Simulation summary

[HSE06] GeSi3 in R-3m: theoretical least direct gap = 0.95 eV, theoretical band gap with spin-orbit coupling = 0.91 eV, density = 3.14 g/cm³, energy above competing phases = 9 meV/atom
[r²SCAN+rVV10] GaPRu2 in P2_1: bulk modulus = 197 GPa
[r2SCAN] AlGe2KP4 in I-4m2: density = 3.13 g/cm³, energy above competing phases = 137 meV/atom, cohesive energy = 3.49 eV/atom, states at Fermi level = 0.17 per eV per atom
[r2SCAN] Nb4MoO13 in P1, interstitial He: binding energy of one added He atom = -0.42 eV, volume that one added He atom takes up = 0.9 Å³, change of the cell's net moment with one He atom added = 0.00 μB
[r²SCAN+rVV10] ClCrS in Pmmn: energy of formation = -1.3 eV per atom
[r2SCAN] CsInO2 in R-3m: volume = 17 Å³ per atom
[r2SCAN] I3LiNd2 in I4/mmm: volume = 34 Å³ per atom
[r2SCAN] C8CaTa8 in Cmmm: energy of formation = -0.5 eV per atom
[r²SCAN+U] In2Ni6O9 in R-3, (2-1-13)-oriented surface: surface energy = 1.3 J/m²
[r2SCAN] In2(CN2)3 in P6322: energy of formation = 0.0 eV per atom
[r2SCAN] Ag3CrF6 in C2/c: volume = 14 Å³ per atom
[PBEsol] Ta7Nb2Au4C6 in P2/m: energy of formation = -0.5 eV per atom
[r2SCAN] Al6As8In2MgTe in Cmc2_1: net moment = 0.0 μB per atom
[r2SCAN] BaS4Sc3 in I4/mmm, without spin polarization: density = 3.87 g/cm³, cohesive energy = 5.12 eV/atom, states at Fermi level = 0.585 per eV per atom
[r2SCAN] Fe6Ge2B in P-62m: bulk modulus = 180 GPa
[r2SCAN] AlGeNdO6Sr in P2_1/m, (111)-oriented surface: surface energy = 1.4 J/m²
[r2SCAN] Ti9N7 in C2/m: bulk modulus = 236 GPa
[r2SCAN] NbReSi in P-62m: volume = 15 Å³ per atom
[r²SCAN, against HSE06's band edges] GeMgO3 ilmenite, oxygen vacancy: O vacancy's donor level below the conduction-band bottom = 2.63 eV, defect's deepest level, from the nearer band edge = 2.74 eV, defect's acceptor level, above the valence-band top = 5.63 eV
[HSE06] Al4Ca5Ge4O24V2 in C2, without spin polarization: theoretical least direct gap = 4.25 eV, density = 3.85 g/cm³
[r2SCAN] AgCa2Hg2O6Y in P2_1/m: volume = 17 Å³ per atom
[r2SCAN] Cu4GaTi3Ru4O24 in Immm: energy of formation = -1.5 eV per atom
[r²SCAN+rVV10] BaAg2GeS4 in Ama2, (211) surface: surface energy = 0.6 J/m²
[r²SCAN+U] Ca11Co8Ge12O48Pd in C2: density = 4.73 g/cm³, energy above competing phases = 29 meV/atom
[HSE06] FeNiGa4 in P4/mmm: theoretical band gap = 0.0 eV
[r2SCAN] AlHfLi2 in F-43m: bulk modulus = 56 GPa
[r2SCAN] GeSnY in Cmcm: bulk modulus = 71 GPa
[r2SCAN] CsGaTeS in C2/m: net moment = 0.0 μB per atom
[r²SCAN+U] CuH2O8S2 in P2_1/c, (011)-oriented surface: ionization potential = 8.7 eV
[r2SCAN] Sr-åkermanite (MgO7Si2Sr2) in P-42_1m: volume = 14 Å³ per atom [experimental value: volume 13.81 Å³/atom (293 K, diffraction)]
[r2SCAN] MgAlSi10BO24 in P1: net moment = 0.0 μB per atom
[r2SCAN] Ba3HfO5 in Amm2, (010)-oriented surface: surface energy = 0.8 J/m²